Simulation summary

- tetragonal F$_{2}$HY (No. 123): DFT-PBE Voigt–Reuss–Hill shear modulus 25.20 GPa, polycrystalline Young's modulus (Hill) 66.04 GPa, elastic constant C$_{11}$ 204.3 GPa, elastic constant C$_{12}$ 12.64 GPa, elastic constant C$_{13}$ 6.76 GPa
- zinc-blende SeZn: PET-OMAD-S+D3(BJ) (machine-learned potential) Voigt–Reuss–Hill shear modulus 28.10 GPa, polycrystalline Young's modulus (Hill) 74.00 GPa, elastic constant C$_{11}$ 89.77 GPa, elastic constant C$_{12}$ 56.18 GPa, elastic constant C$_{44}$ 39.66 GPa [lab value: shear modulus = 29.1 GPa, Young's modulus = 75.4 GPa (polycrystal, ultrasonic pulse-echo overlap), C11 = 85 GPa (cubic, single crystal, 298 K), C12 = 50.6 GPa (zinc blende), C44 = 40.6 GPa (zinc blende)]